{"formula": "Mo2TiWS8", "sg": "Imm2, #44", "case": "+2.4% uniaxial strain along [001]", "xc": "SG4", "density of states within about 0.4 eV of the Fermi level [states/eV per atom]": 0.290}
{"formula": "W2FePt9", "sg": "P4/mmm", "xc": "PBEsol+SOC", "density of states within about 0.4 eV of the Fermi level [states/eV per atom]": 1.049, "largest spin moment on one atom [μB]": 3.153, "largest orbital moment on one atom, in size [μB]": 0.075}
{"formula": "Ir2FeIn", "sg": "Fm-3m, #225", "xc": "r2SCAN-L", "density of states within about 0.4 eV of the Fermi level [states/eV per atom]": 0.774, "spin polarisation near the Fermi level [%]": -61.17, "largest spin moment on one atom [μB]": 3.245}
{"formula": "MnCuSr2O3Se", "sg": "P4/nmm, #129", "xc": "SOGGA", "density of states within about 0.4 eV of the Fermi level [states/eV per atom]": 0.183, "spin polarisation near the Fermi level [%]": 81.94, "largest spin moment on one atom [μB]": 3.476, "lab value": "ordered moment 3.76 μB (for Mn, neutron powder diffraction)"}
{"formula": "Ni9Mn2Hf", "sg": "I4/mmm, #139", "case": "I4/mmm order with 56% unlike pairs", "xc": "r2SCAN+rVV10", "density of states within about 0.4 eV of the Fermi level [states/eV per atom]": 0.596, "spin polarisation near the Fermi level [%]": -29.80, "largest spin moment on one atom [μB]": 3.725}
{"formula": "CdCu2GeTe4", "sg": "P1, #1", "xc": "LDA", "density of states within about 0.4 eV of the Fermi level [states/eV per atom]": 0.369}
{"formula": "Ir2CoPdSi2", "sg": "P3m1", "case": "on the lattice of Ir2CoNiSi2", "xc": "PBEsol", "density of states within about 0.4 eV of the Fermi level [states/eV per atom]": 0.588, "spin polarisation near the Fermi level [%]": -5.48, "largest spin moment on one atom [μB]": 0.234}
{"formula": "IrLa2O5", "sg": "I4/m, #87", "case": "+1.6% biaxial strain in the (100) plane", "xc": "PBEsol", "density of states within about 0.4 eV of the Fermi level [states/eV per atom]": 0.601, "energy relative to the unstrained cell [meV/atom]": 5.271, "mean in-plane stress, positive in tension [GPa]": 3.633}
{"formula": "Bi2Sc6SbTe3", "sg": "C2/m, #12", "case": "-4.5% biaxial strain in the (001) plane, other dimensions held", "xc": "r2SCAN", "density of states within about 0.4 eV of the Fermi level [states/eV per atom]": 0.487, "energy relative to the unstrained cell [meV/atom]": 53.40, "mean in-plane stress, positive in tension [GPa]": -8.039}
{"formula": "Ga2AlCu3Te6", "sg": "Cm, #8", "case": "Cm order with 33% unlike pairs", "xc": "r2SCAN", "density of states within about 0.4 eV of the Fermi level [states/eV per atom]": 0.272, "energy relative to the P31m order [meV/atom]": 9.104}
{"formula": "ordered NiZr0.625Ti0.375", "sg": "I4/mmm, #139", "case": "+1.5% shear strain between [100] and [001]", "xc": "r2SCAN", "density of states within about 0.4 eV of the Fermi level [states/eV per atom]": 1.062, "energy relative to the unstrained cell [meV/atom]": 0.297, "shear stress [GPa]": 0.422}
{"formula": "AlNiCoTi", "sg": "F-43m, #216", "xc": "WC", "density of states within about 0.4 eV of the Fermi level [states/eV per atom]": 0.832, "spin polarisation near the Fermi level [%]": -4.33}